zinc blende indium(III) phosphide (space group F-43m) by DFT-PBE => volume per atom 26 Å3/atom [experiment: volume 25.03 Å³/atom (diffraction)]
La2FeAlO6 (space group P4/mmm) by SevenNet-0 (machine-learned potential) => volume per atom 12 Å3/atom
CuZr (space group Cm), +1% biaxial strain in the (100) plane by DFT-PBE => density of states within about 0.2 eV of the Fermi energy 1.055 states/eV per atom
HfSn3O8 (space group P2) by HSEsol => calculated electronic band gap 3.5 eV
KMgSb (space group P4/nmm), on the lattice of KMgBi by PET-OMat-S (machine-learned potential) => elastic modulus C44 11.51 GPa, isotropic Poisson ratio (VRH) 0.190, vL (polycrystal) 3.294 km s⁻¹, polycrystalline shear wave velocity 2.039 km s⁻¹, Debye temperature from elastic constants 205.1 K
NiCo3Si4 (space group R3) by DFT-PBEsol => density 6.771 g/cc, average nearest-neighbor distance ⟨dNN⟩ 2.306 Å, unit cell dimension a 6.215 Å, unit-cell parameter c 7.649 Å, mean distance between the nickel site and the 13 closest atoms 2.520 Å
PbSiC2 (space group P3m1), -1% biaxial strain in the (10-10) plane by DFT-PBE (remark: without LO-TO splitting) => ω_max(Γ) 797 cm⁻¹
Sc2YLuO6 (space group Pm) by DFT-PBE (remark: doubtful) => volume per atom 14 Å3/atom
Ta7Fe6 (space group R-3m) by DFT-PBE => density of states within about 0.4 eV of the Fermi energy 0.994 states/eV per atom, near-EF spin polarization -10.25 %, maximum spin magnetic moment on a single atom 1.315 Bohr magnetons
Sc2MnO4 (space group P4/ncc) by PBE+U => net magnetic moment μ 0.5 Bohr magnetons per atom
Pd2Ag3Cu2Ga (space group Pmmm) by DFT-PBE => DOS at EF 0.226 states/eV per atom
PbSnO2 (space group Pma2) by DFT (LDA) => direction-averaged hole mass mh (harmonic mean) 1.194 mₑ
Ta2NbN3 (space group R32), -0.8% biaxial strain in the (10-10) plane by DFT (LDA) (remark: without LO-TO splitting) => ω_max(Γ) 602 cm⁻¹
Ag2CoMnF7 (space group Imma) by PBE+U => net magnetic moment μ 0.6 Bohr magnetons per atom
yttrium scandate (space group R-3c) by DFT-PBE => volume per atom 13 Å3/atom
Sn5Ge4C (space group R3m) by r²SCAN+SOC (remark: doubtful) => density of states within about 0.2 eV of the Fermi energy 0.102 states/eV per atom
ZrPtS2Se2, 2D sheet, +3% uniaxial strain in its plane, at right angles to a shortest lattice vector by DFT-PBE => strain energy 5.343 meV atom⁻¹, uniaxial membrane stress (negative in compression) 1.532 N/m
MgPbSe2 (space group P3m1) by GLLB-SC => calculated smallest direct gap 2.502 eV
HfZrS3Se (space group P3m1) by DFT-r2SCAN (remark: doubtful: it includes the strain energy of another functional's geometry) => enthalpy of formation -1.8 eV per atom
WNb2 (space group P-3m1) by DFT-PBE (remark: doubtful) => average vF 4.758 10⁵ m/s
trigonal Te (space group P3221), +1.6% uniaxial strain along [11-20] by PBE+D3(BJ) => volume per atom 32 Å3/atom [experiment: unstrained Te (P3121): volume 33.99 Å³/atom (diffraction)]
AuAgTl6 (space group R-3m) by PET-OMAD-S (machine-learned potential) => enthalpy of formation 0.1 eV per atom
CdSn2ZnO4 (space group Imm2) by r²SCAN+D3(BJ) => calculated electronic band gap 1.0 eV
TaNbBi2 (space group Imm2) by PET-MAD-S 1.6+D3(BJ) (machine-learned potential) => volume per atom 23 Å3/atom
TaWMoN3 (space group P3m1) by PET-OMAD-S (machine-learned potential) (remark: without LO-TO splitting) => ω_max(Γ) 541 cm⁻¹
indium monosulfide, 2D sheet by PET-OMat-S (machine-learned potential) => lowest zone-centre optic mode frequency (negative when imaginary) 35.83 cm⁻¹
InGaSe2 (space group R3m), +1% biaxial strain in the (0001) plane by PBEsol+D3 => volume per atom 26 Å3/atom
NbV (space group Cmmm), +0.75% shear strain between [100] and [001] by DFT-r2SCAN => density of states within about 0.2 eV of the Fermi energy 1.513 states/eV per atom, average vF 4.162 10⁵ m/s, strain energy 0.032 meV atom⁻¹, shearing stress 0.018 GPa
Sr3Ti2HfO9 (space group P4/mmm) by DFT-PBE => calculated smallest direct gap 2.098 eV
LaYPt4Ga4 (space group P4mm) by DFT-r2SCAN (remark: doubtful) => DOS at EF 0.576 states/eV per atom
CdZnCl4 (space group C2/m) by HSE06@PBE => calculated smallest direct gap 5.183 eV
SrPd2As2 (space group P4/nmm) by SCAN (remark: doubtful: it includes the strain energy of another functional's geometry) => enthalpy of formation -0.9 eV per atom